In the lab, NaCrSi2O6 (C2/c) shows a volume of 10.50 Å³/atom (297 K, diffraction). Calculations on kosmochlor (NaCrSi2O6) with optB86b-vdW yield a volume of 11 Å³/atom.
When Si3N4 (Fd-3m) is measured, the formation enthalpy is -776 kJ/mol, or -1.149 eV/atom (powder, oxide melt drop solution calorimetry). Calculations on gamma-Si3N4 in Fd-3m with r2SCAN yield an energy of formation of -1.1 eV/atom.
Experimentally, CuCl2 (C2/m) has a volume of 21.92 Å³/atom (diffraction). With RPBE, we obtain for tolbachite (CuCl2) in C2/m a volume of 39 Å³/atom.
Measurements on KIO4 (I41/a) find a refractive index of 1.6205 (tetragonal, at 589 nm). With PBE, we obtain for scheelite-type KIO4 (remark: of the electrons alone, at long wavelengths) a refractive index of 1.63 and a birefringence of 0.0336.
In experiments on HfB2 (P6/mmm), a = 3.133, c = 3.463 Å (polycrystal, 91.4% dense, X-ray diffraction). With SCAN, we obtain for AlB2-type HfB2 in P6/mmm a lattice constant a of 3.120 Å and a lattice constant c of 3.481 Å.
Calculations on spinel ZnCr2O4 with HSE06+D3 (remark: the highest polar mode's) yield a TO phonon at Γ of 630 cm⁻¹.
Measurements on WSe2 (P63/mmc) find a volume of 20.15 Å³/atom (diffraction). Calculations on 2H-WSe2 with r²SCAN0 yield a volume of 21 Å³/atom.
Calculations on Eu3Sb4S9 in Pnma with PBE yield a net moment of 1.3 μB/atom.
In experiments on NdFeO3 (Pnma), the formation enthalpy is -2.824 eV/atom (298.15 K). With HSEsol, we obtain for NdFeO3 in Pnma an energy of formation of -2.8 eV/atom.
When Re (P63/mmc) is measured, the longitudinal speed of sound is 5.3 km/s, the transverse speed of sound is 2.89 km/s (polycrystal) and the Debye temperature is 450 K (calorimetric, low-temperature limit). Calculations on hcp Re with r²SCAN+D4 yield a longitudinal speed of sound of 5.51 km/s, a transverse speed of sound of 2.94 km/s and a Debye temperature of 399 K.
With HSE06+D3, we obtain for green phase BaGd2CuO5 a spin moment of Gd of 6.88 μB and a spin moment of Cu of 0.71 μB.
In the lab, PdPb2 (I4/mcm) shows a = 6.849, c = 5.833 Å (CuAl2 type, X-ray diffraction). With MS2, we obtain for PdPb2 in I4/mcm a lattice constant a of 6.872 Å and a lattice constant c of 5.776 Å.
Experimentally, FeSb2O4 (P42/mbc) has a volume of 15.60 Å³/atom (diffraction). Calculations on FeSb2O4 in P42/mbc with RPBE yield a volume of 17 Å³/atom.
In experiments on Cu3N (Pm-3m), the formation enthalpy is 74.4 kJ/mol (D0_9, 298.15 K). Calculations on anti-ReO3 Cu3N with vdW-DF-cx yield an energy of formation of 0.3 eV/atom.
As measured, CrH (P63/mmc) has a = 2.727 Å (hcp). With HSEsol, we obtain for anti-NiAs-type CrH a lattice constant a of 2.887 Å and a lattice constant c of 4.662 Å.
Calculations on half-Heusler MnNiSb with HSE06 yield an energy of formation of -0.4 eV/atom.
When BiTeI (P-3m1) is measured, the band gap is 0.38 eV. With G0W0@HSE06, we obtain for BiTeI in P3m1 (on the r2SCAN+rVV10 structure) a calculated least direct gap of 1.97 eV.
As measured, CuGaO2 (R-3m) has a volume of 11.32 Å³/atom (diffraction). Calculations on alpha-CuGaO2 with PBE0 yield a volume of 11 Å³/atom.
In the lab, FeSe2 (Pnnm) shows a bulk modulus of 121.6 GPa (marcasite-type orthorhombic, single crystal, 300 K, single-crystal X-ray microdiffraction in diamond anvil cell). Calculations on marcasite-type FeSe2 in Pnnm with rev-vdW-DF2 yield a bulk modulus of 126 GPa.
Experimentally, GaAsO4 (P3121) has a volume of 13.63 Å³/atom (293 K, diffraction). Calculations on alpha-quartz-type GaAsO4 in P3121 with AM05 yield a volume of 14 Å³/atom.
Calculations on Co4Nb2O9 in P-3c1 with r²SCAN+U (remark: in its own antiferromagnetic order) yield a net moment of 0.0 μB/atom.
With r²SCAN-L, we obtain for TiCl4 in P21/c an energy of formation of -1.8 eV/atom.
In experiments on Er (P63/mmc), a = 3.559, c = 5.592 Å (hcp, 293 K). With rev-vdW-DF2, we obtain for hcp Er a lattice constant a of 3.535 Å and a lattice constant c of 5.484 Å.
In the lab, Y (P63/mmc) shows a shear modulus of 25 GPa (polycrystal, 298 K), a Young's modulus of 63.5 GPa (hcp, 298 K), a Poisson's ratio of 0.27 (α), a C11 of 77.9 GPa (hexagonal, single crystal, 298 K, adiabatic), a C12 of 28.5 GPa (single crystal, 300 K) and a C13 of 21 GPa (hcp, single crystal, 300 K). With PBEsol, we obtain for hcp Y an isotropic shear modulus of 26.7 GPa, an isotropic Young's modulus of 66.3 GPa, an isotropic Poisson's ratio of 0.240, an elastic constant C11 of 76.5 GPa, an elastic constant C12 of 24.0 GPa and an elastic constant C13 of 24.0 GPa.